Simulation summary

We ran Boltzmann equation in r2SCAN on ZnAlON in P3m1 (temperature: 300) and found that its average lattice thermal conductivity at room temperature (r2SCAN) is 56.1 W/mK, its κ_lat along the lowest-conductivity axis (T = 300 K, BTE, r²SCAN) is 44.72 W/mK, its κL,max/κL,min at room temperature (r2SCAN, BTE) is 1.38, its mean phonon Γ/ω at room temperature (r2SCAN BTE) is 0.55 % and its fraction of the phonon thermal conductivity carried by interband tunneling at room temperature (r2SCAN BTE) is 0.12 %. We ran Boltzmann equation in r2SCAN on Cd2ZnS3 in Cmc21 (temperature: 300) and found that its average lattice thermal conductivity at room temperature (r2SCAN) is 8.8 W/mK, its κ_lat along the lowest-conductivity axis (T = 300 K, BTE, r²SCAN) is 8.17 W/mK, its κL,max/κL,min at room temperature (r2SCAN, BTE) is 1.14, its mean phonon Γ/ω at room temperature (r2SCAN BTE) is 0.94 % and its fraction of the phonon thermal conductivity carried by interband tunneling at room temperature (r2SCAN BTE) is 0.96 %. When Mg3MoO6 in R-3 (temperature: 300) is calculated with Boltzmann equation in r2SCAN, the average lattice thermal conductivity at room temperature (r2SCAN) is 3.24 W/mK, the κ_lat along the lowest-conductivity axis (T = 300 K, BTE, r²SCAN) is 3.04 W/mK, the κL,max/κL,min at room temperature (r2SCAN, BTE) is 1.10, the mode-averaged phonon linewidth normalized by frequency at room temperature with the r2SCAN meta-GGA is 4.7 % and the fraction of the phonon thermal conductivity carried by interband tunneling at room temperature (r2SCAN BTE) is 27.79 %. When ZnAlPS in Pmn21 (temperature: 300) is calculated with Boltzmann equation in r2SCAN, the average lattice thermal conductivity at room temperature (r2SCAN) is 17.6 W/mK, the κ_lat along the lowest-conductivity axis (T = 300 K, BTE, r²SCAN) is 16.24 W/mK, the κL,max/κL,min at room temperature (r2SCAN, BTE) is 1.17, the mean phonon Γ/ω at room temperature (r2SCAN BTE) is 0.97 % and the fraction of the phonon thermal conductivity carried by interband tunneling at room temperature (r2SCAN BTE) is 0.49 %. We ran Boltzmann equation in r2SCAN on Y4NiMnCr2O12 in P-1 (temperature: 300) (remark: without scattering by spins) and found that its average lattice thermal conductivity at room temperature (r2SCAN) is 8.24 W/mK, its κ_lat along the lowest-conductivity axis (T = 300 K, BTE, r²SCAN) is 7.90 W/mK and its κL,max/κL,min at room temperature (r2SCAN, BTE) is 1.10. When Cu2ZnSiTe2Se2 in P1 (temperature: 300) is calculated with Boltzmann equation in r2SCAN, the average lattice thermal conductivity at room temperature (r2SCAN) is 5.45 W/mK, the κ_lat along the lowest-conductivity axis (T = 300 K, BTE, r²SCAN) is 5.26 W/mK, the κL,max/κL,min at room temperature (r2SCAN, BTE) is 1.09, the mean phonon Γ/ω at room temperature (r2SCAN BTE) is 1.80 % and the fraction of the phonon thermal conductivity carried by interband tunneling at room temperature (r2SCAN BTE) is 1.61 %. When LuMoO4 in P-1 (temperature: 300) is calculated with Boltzmann equation in r2SCAN, the average lattice thermal conductivity at room temperature (r2SCAN) is 7.76 W/mK, the κ_lat along the lowest-conductivity axis (T = 300 K, BTE, r²SCAN) is 5.58 W/mK, the κL,max/κL,min at room temperature (r2SCAN, BTE) is 1.76, the mean phonon Γ/ω at room temperature (r2SCAN BTE) is 1.60 % and the fraction of the phonon thermal conductivity carried by interband tunneling at room temperature (r2SCAN BTE) is 3.18 %. We ran Boltzmann equation in r2SCAN on Sc3AlN2 in Cmcm (temperature: 300) (remark: without scattering by electrons or spins; metallic, and in good metals electrons carry most of the heat; the lattice part leaves out scattering by electrons, so may be too high) and found that its average lattice thermal conductivity at room temperature (r2SCAN) is 13.8 W/mK, its κ_lat along the lowest-conductivity axis (T = 300 K, BTE, r²SCAN) is 7.91 W/mK and its κL,max/κL,min at room temperature (r2SCAN, BTE) is 2.22. When chalcopyrite Ga2AsP (temperature: 300) is calculated with Boltzmann equation in r2SCAN, the average lattice thermal conductivity at room temperature (r2SCAN) is 40.8 W/mK, the κ_lat along the lowest-conductivity axis (T = 300 K, BTE, r²SCAN) is 40.17 W/mK, the κL,max/κL,min at room temperature (r2SCAN, BTE) is 1.02, the mean phonon Γ/ω at room temperature (r2SCAN BTE) is 0.53 % and the fraction of the phonon thermal conductivity carried by interband tunneling at room temperature (r2SCAN BTE) is 0.63 %. Experiment gives GaP0.5As0.5 (alloy, F-43m) a thermal conductivity of 0.14 W/(cm K) (polycrystal, 273 K, Te-, Se- or Si-doped, n = 2-4e18 cm-3). We ran Boltzmann equation in r2SCAN on Al2(CN2)C in P-4m2 (temperature: 300) and found that its average lattice thermal conductivity at room temperature (r2SCAN) is 53.85 W/mK, its κ_lat along the lowest-conductivity axis (T = 300 K, BTE, r²SCAN) is 35.67 W/mK, its κL,max/κL,min at room temperature (r2SCAN, BTE) is 1.76, its mean phonon Γ/ω at room temperature (r2SCAN BTE) is 0.80 % and its fraction of the phonon thermal conductivity carried by interband tunneling at room temperature (r2SCAN BTE) is 0.40 %. When Sr4CaO5 in R-3m (temperature: 300) is calculated with Boltzmann equation in r2SCAN, the average lattice thermal conductivity at room temperature (r2SCAN) is 7.3 W/mK, the κ_lat along the lowest-conductivity axis (T = 300 K, BTE, r²SCAN) is 6.80 W/mK, the κL,max/κL,min at room temperature (r2SCAN, BTE) is 1.11, the mean phonon Γ/ω at room temperature (r2SCAN BTE) is 2.80 % and the fraction of the phonon thermal conductivity carried by interband tunneling at room temperature (r2SCAN BTE) is 4.86 %. When Ga3AlN4 in Pmn21 (temperature: 300) is calculated with Boltzmann equation in r2SCAN, the average lattice thermal conductivity at room temperature (r2SCAN) is 133.09 W/mK, the κ_lat along the lowest-conductivity axis (T = 300 K, BTE, r²SCAN) is 129.87 W/mK, the κL,max/κL,min at room temperature (r2SCAN, BTE) is 1.06, the mean phonon Γ/ω at room temperature (r2SCAN BTE) is 0.30 % and the fraction of the phonon thermal conductivity carried by interband tunneling at room temperature (r2SCAN BTE) is 0.00 %. When thortveitite (Sc2Si2O7) in C2/m (temperature: 300) is calculated with Boltzmann equation in r2SCAN, the average lattice thermal conductivity at room temperature (r2SCAN) is 9.68 W/mK, the κ_lat along the lowest-conductivity axis (T = 300 K, BTE, r²SCAN) is 8.76 W/mK, the κL,max/κL,min at room temperature (r2SCAN, BTE) is 1.19, the mean phonon Γ/ω at room temperature (r2SCAN BTE) is 1.82 % and the fraction of the phonon thermal conductivity carried by interband tunneling at room temperature (r2SCAN BTE) is 4.33 %. Measurements on it find a thermal conductivity of 9.3 W/(m K) (polycrystal, 295 K, steady-state thermoreflectance). When Hf3SnO8 in P1 (temperature: 300) is calculated with Boltzmann equation in r2SCAN, the average lattice thermal conductivity at room temperature (r2SCAN) is 6.86 W/mK, the κ_lat along the lowest-conductivity axis (T = 300 K, BTE, r²SCAN) is 5.98 W/mK, the κL,max/κL,min at room temperature (r2SCAN, BTE) is 1.24, the mean phonon Γ/ω at room temperature (r2SCAN BTE) is 1.70 % and the fraction of the phonon thermal conductivity carried by interband tunneling at room temperature (r2SCAN BTE) is 5.00 %. We ran Boltzmann equation in r2SCAN on Mg4CdSe5 in Cmc21 (temperature: 300) and found that its average lattice thermal conductivity at room temperature (r2SCAN) is 6.2 W/mK, its κ_lat along the lowest-conductivity axis (T = 300 K, BTE, r²SCAN) is 4.89 W/mK, its κL,max/κL,min at room temperature (r2SCAN, BTE) is 1.60, its mean phonon Γ/ω at room temperature (r2SCAN BTE) is 0.94 % and its fraction of the phonon thermal conductivity carried by interband tunneling at room temperature (r2SCAN BTE) is 3.09 %. We ran Boltzmann equation in r2SCAN on SrSb4O11 in P6322 (temperature: 300) and found that its average lattice thermal conductivity at room temperature (r2SCAN) is 8.23 W/mK, its κ_lat along the lowest-conductivity axis (T = 300 K, BTE, r²SCAN) is 6.82 W/mK, its κL,max/κL,min at room temperature (r2SCAN, BTE) is 1.62, its mean phonon Γ/ω at room temperature (r2SCAN BTE) is 1.46 % and its fraction of the phonon thermal conductivity carried by interband tunneling at room temperature (r2SCAN BTE) is 5.69 %.